zinc silicon nitride [No. 156] by B3LYP => calculated smallest direct gap 2.486 eV
WZ indium phosphide by GW (G₀W₀@PBE) => calculated smallest direct gap 1.143 eV; vs observed: InP (P63mc): band gap = 1.42 eV (nanostructure, 300 K, photoluminescence)
SnGeO4 [Cmmm], +1.5% uniaxial strain along [010] by HSE06@PBE => calculated smallest direct gap 2.272 eV
cubic perovskite rubidium lead iodide, fixed CsPbI$_3$ cell by WC => calculated smallest direct gap 1.335 eV
ordered CdS$_{0.25}$Se$_{0.25}$Te$_{0.5}$ [No. 6] by HSE06@PBE => calculated smallest direct gap 1.012 eV
Cu2InGaO4 [P-3m1], -1.2% biaxial strain in the (0001) plane by RPBE => calculated smallest direct gap 1.119 eV
SnO2 [Fd-3m], on the lattice of TiO2 by GW (G₀W₀@PBE) => calculated smallest direct gap 6.260 eV; vs observed: unstrained SnO2 (tetragonal, P42/mnm): band gap = 3.6 eV
sodium lanthanum titanate [No. 121], (001) plane strained biaxially by +1.2% by PBEsol => calculated smallest direct gap 2.026 eV